Computed values

* InSb, (110)-cut slab, around 11 angstroms thick, outermost antimony swapped out for arsenic: PBE0@PBE theoretical smallest direct gap 1.590 eV
* HfZrO4 (space group Cmmm): HSE06@PBE theoretical smallest direct gap 5.668 eV
* CdCl2 (space group P-4m2): LDA theoretical smallest direct gap 2.612 eV [measured: CdCl2 (R-3m): band gap = 6.4 eV (single crystal, near-normal-incidence reflectance)]
* Al2NP (space group P3m1), (11-20) face, 3.5 Å thick film: HSE06 theoretical smallest direct gap 3.763 eV
* chalcopyrite CuGaSe2 (space group I-42d), (110) surface, 5.9 Å film: PBE theoretical smallest direct gap 0.918 eV [measured: bulk CuGaSe2 (I-42d): band gap = 1.6 eV]
* ZnSnAs2 (space group P3m1), (11-20) surface, 4.2 Å film: HSEsol theoretical smallest direct gap 2.055 eV [measured: bulk ZnSnAs2 (I-42d): band gap = 0.73 eV]
* Na2LiGaAs2 (space group Cmce), (110) face, 4.6 Å thick film: HSE06@PBE theoretical smallest direct gap 1.689 eV
* beta-SiC: HSE06+D3(BJ) theoretical smallest direct gap 5.747 eV [measured: smallest direct gap = 6.0 eV (cubic, 300 K)]
* MgSnO2 (space group P2_1/m): HSE06@PBE theoretical smallest direct gap 3.208 eV
* GeTiO3 (space group R-3), freestanding sheet, thickness 1 layer: LDA theoretical smallest direct gap 2.098 eV
* GaBN2 (space group P3m1), (11-20) face, 8.6 Å thick film: HSE06@PBE theoretical smallest direct gap 3.307 eV
* CdZnS2, (11-20)-cut slab, with a thickness of about 8 Å, orientation given in the ordered crystal's own axes: HSE06@PBE theoretical smallest direct gap 3.217 eV
* zincblende SiGe, (110) face, 9.9 Å layer with hydrogen surface passivation: LDA theoretical smallest direct gap 1.045 eV
* Ga2TeSe (space group P3m1), freestanding sheet, 3-layer: PBE0@PBE theoretical smallest direct gap 1.792 eV [measured: GaTe0.5Se0.5 (alloy, monoclinic, C2/m): band gap = 1.8 eV (nanostructure, photoluminescence)]
* In2Al3P5 (space group Imm2), (100) face, 8.0 Å thick film: PBE theoretical smallest direct gap 1.541 eV
* Al2TeSe (space group R3m), freestanding sheet, 3-layer: HSE06@PBE theoretical smallest direct gap 2.311 eV
* LiCuBr2 (space group P-4m2), freestanding sheet, 2-layer: PBE+D3(BJ)+SOC theoretical smallest direct gap 2.121 eV
* Ba3ZnP2S (space group P4/mmm), (110) face, 16.5 Å thick film: HSE06@PBE theoretical smallest direct gap 1.039 eV
* Li4SiGeO6 (space group Cm): HSE06@PBE theoretical smallest direct gap 6.413 eV
* HInO2 (space group Pmn21): PBE+D3 theoretical smallest direct gap 1.711 eV [measured: optical gap = 3.7 eV (at an unstated temperature, by diffuse reflectance, on a powder)]
* Cd2SSe (space group P4/mmm), (110) surface, 5.5 Å film: RPBE theoretical smallest direct gap 1.820 eV
* MgZnCl4 (space group C2/m): r2SCAN+D3(BJ) theoretical smallest direct gap 5.234 eV
* W2S3Se (space group Cm), freestanding sheet, 2-layer: PBE+D3(BJ) theoretical smallest direct gap 1.611 eV
* chalcopyrite MgSiAs2 (space group I-42d), (110) face, 10.5 Å thick film: r2SCAN theoretical smallest direct gap 1.141 eV [measured: bulk MgSiAs2 (I-42d): band gap = 1.83 eV]
* HfTiO4 (space group I4_1md): HSE06 theoretical smallest direct gap 4.160 eV
* Ga2AlP2As (space group P3m1), (11-20) face, 3.9 Å thick film: HSE06@PBE theoretical smallest direct gap 2.733 eV
* Cs2PtH3F3 (space group Fmm2), (110) face, 12.4 Å thick film: HSE06 theoretical smallest direct gap 3.894 eV
* β-NaFeO2-type ZnGeN2, (100) face, 13.6 Å thick film: HSE06@PBE theoretical smallest direct gap 2.332 eV [measured: bulk ZnGeN2 (Pna21): band gap = 3.2 eV (powder, diffuse reflectance at room temperature)]
* Si2Ge2H, freestanding sheet, outermost H replaced by F: HSE06@PBE theoretical smallest direct gap 1.150 eV
* tetragonal gamma-LiAlO2, (001) face, 9.4 Å thick film: PW91 theoretical smallest direct gap 3.799 eV
* RbAlO2 (space group Pna2_1): HSE06@PBE theoretical smallest direct gap 5.369 eV
* Al2AsBi (space group P3m1), (11-20) face, 6.4 Å thick film: HSE06 theoretical smallest direct gap 1.105 eV